At the DFT-r2SCAN level, HfCu4Ag [F-43m, cubic] shows a volume of 14 Å³ per atom. According to r2SCAN+U, CsAgNiF5 [Imma] has a volume of 17 Å³ per atom. At the r2SCAN+rVV10 level, K2CeU2S6 [C2/m] shows a volume of 29 Å³ per atom. At the DFT-r2SCAN level, CaYNi [Cmcm, orthorhombic] shows a volume of 27 Å³ per atom. According to DFT-r2SCAN, Hf2Co2Cu [Immm, orthorhombic] has a volume of 15 Å³ per atom. According to r2SCAN+rVV10, InHCl [I4/mmm] has a volume of 24 Å³ per atom. According to r2SCAN+rVV10, YAsSe4 [P-1] has a volume of 28 Å³ per atom. At the DFT-r2SCAN level, Y4P3Te [P63/mmc] shows a volume of 24 Å³ per atom. At the r2SCAN+U+rVV10 level, KHgMnCl5 [C2/c, monoclinic] shows a volume of 28 Å³ per atom. At the DFT-r2SCAN level, Co2Ni3Cu [P4/mmm, tetragonal] shows a volume of 11 Å³ per atom. According to DFT-r2SCAN, Sc5Zr5Bi6 [Amm2, orthorhombic] has a volume of 24 Å³ per atom. At the DFT-r2SCAN level, MgIn5Sn2 [Pbam, orthorhombic] shows a volume of 26 Å³ per atom. According to r2SCAN+U, Tutton salt K2Co(SeO4)2·6H2O has a volume of 11 Å³ per atom. At the DFT-r2SCAN level, SrLaPd4In2 [P-6m2, hexagonal] shows a volume of 23 Å³ per atom. At the DFT-r2SCAN level, Sr2PtSn6 [P-3m1, trigonal] shows a volume of 27 Å³ per atom. At the r2SCAN+rVV10 level, Y4SbSe3 [I4/mmm, tetragonal] shows a volume of 25 Å³ per atom. At the DFT-r2SCAN level, TiW5Cr6 [Immm, orthorhombic] shows a volume of 14 Å³ per atom. At the r2SCAN+rVV10 level, Rb4OF2 [Pbam, orthorhombic] shows a volume of 24 Å³ per atom. According to DFT-r2SCAN, Ti4InSbN2 [P-6m2, hexagonal] has a volume of 15 Å³ per atom. According to DFT-r2SCAN, La3Rh4As4 [Immm] has a volume of 20 Å³ per atom. According to r2SCAN+U+rVV10, RbCu2HfCl8 [P-1, triclinic] has a volume of 26 Å³ per atom. According to r2SCAN+rVV10, SrSnOTe [Pbcm] has a volume of 28 Å³ per atom. According to DFT-r2SCAN, PtGaSb [F-43m, cubic] has a volume of 20 Å³ per atom. According to r2SCAN+rVV10, BSeF [P3m1, trigonal] has a volume of 16 Å³ per atom. At the DFT-r2SCAN level, Ba5AlIr2O11 [Pnma, orthorhombic] shows a volume of 16 Å³ per atom. Experimentally, it has a volume of 15.93 Å³/atom (diffraction). At the r2SCAN+rVV10 level, HfPo2 [P-3m1, trigonal] shows a volume of 33 Å³ per atom. According to r2SCAN+rVV10, Cs2MnRhS4 [C2/c, monoclinic] has a volume of 28 Å³ per atom. According to r2SCAN+U, SrEuW4O12 [Pmm2, orthorhombic] has a volume of 13 Å³ per atom. At the DFT-r2SCAN level, ZrCu [Pnma, orthorhombic] shows a volume of 17 Å³ per atom. At the DFT-r2SCAN level, Ba2Pt3AgSn4 [P-4m2, tetragonal] shows a volume of 25 Å³ per atom. At the DFT-r2SCAN level, YPd4CuAl2 [R-3m, rhombohedral] shows a volume of 16 Å³ per atom. At the DFT-r2SCAN level, Y6In2BO [Fm-3m] shows a volume of 24 Å³ per atom.